Computed values

compound & symmetry & method & energy of formation [eV/atom] & measured \\
\hline
ferroelectric LiNbO$_3$ & - & LAK & -2.85 & formation enthalpy -1342 kJ/mol (rhombohedral, powder, 298 K, oxide melt solution calorimetry with thermochemical cycle) \\
intermetallic PrPt & Pnma & OFR2 & -1.18 & PrPt (Cmcm): formation enthalpy -206.9 kJ/mol, or -1.072 eV/atom (298 K, high temperature calorimetry) \\
NbRh3 & Pm-3m & revPBE & -0.53 & - \\
defect chalcopyrite ZnGa$_2$Se$_4$ & - & OFR2 & -0.69 & - \\
α-Bi2O3 & P21/c & PET-OMat (a learned potential that was trained on PBE), at its own relaxed structure and not DFT's & -1.20 & formation enthalpy -577 kJ/mol, or -1.196 eV/atom (298 K) \\
Hf$_3$Ge$_2$ (hafnium germanide) & P4/mbm & hybrid DFT (HSE06) & -0.77 & - \\
LiAl(PO$_4$)(OH) & P$\bar{1}$ & HSEsol & -2.55 & - \\
GdAgGe (gadolinium silver germanide) & P$\bar{6}$2m & DFT (r2SCAN) & -0.68 & - \\
α-CsCl & Pm-3m & PBE0 & -2.08 & formation enthalpy -443.1 kJ/mol, or -2.296 eV/atom (298.15 K, evaluated thermochemical data) \\
EuOs4Sb12 & Im-3 & r²SCAN+D3 & -0.23 & - \\
cubic perovskite KMnF$_3$ & - & hybrid DFT (HSE06) & -2.94 & - \\
chalcopyrite CdSiP$_2$ & - & DFT (r2SCAN) & -0.29 & formation enthalpy -108.8 kJ/mol \\
rock-salt BaO & Fm-3m & HSE06+D3 & -2.75 & formation enthalpy -553.5 kJ/mol (NaCl type, 298 K) \\
Cd$_4$As$_2$Br$_3$ & Pa$\bar{3}$ & MS2 & -0.47 & - \\
KTiO(AsO$_4$) & Pna2$_1$ & B3LYP & -2.33 & - \\
Li$_2$SiO$_3$ & Cmc2$_1$ & BEEF-vdW & -2.58 & formation enthalpy -1649.5 kJ/mol (orthorhombic, 298.15 K) \\
CaAlSiN$_3$ & Cc & LAK & -1.45 & - \\
orthorhombic Ag$_2$SO$_4$ & Fddd & r²SCAN+D3 & -0.99 & formation enthalpy -715 kJ/mol (orthorhombic, 298 K) \\
wolframite-type FeWO$_4$ & - & rev-vdW-DF2 & -1.92 & formation enthalpy -1155 kJ/mol (298 K) \\
c-In$_2$O$_3$ & - & vdW-DF2 & -1.72 & formation enthalpy -923 kJ/mol, or -1.913 eV/atom \\
TmIn3 & Pm-3m & DFT-PBEsol & -0.43 & - \\
CeRu4P12 & Im-3 & OFR2 & -0.73 & - \\
CoSn-type RhPb & - & DFT (LDA) & -0.08 & formation enthalpy -33 kJ/mol (high-temperature direct synthesis calorimetry) \\
cubic ZrW$_2$O$_8$ & P2$_1$3 & revPBE & -2.41 & - \\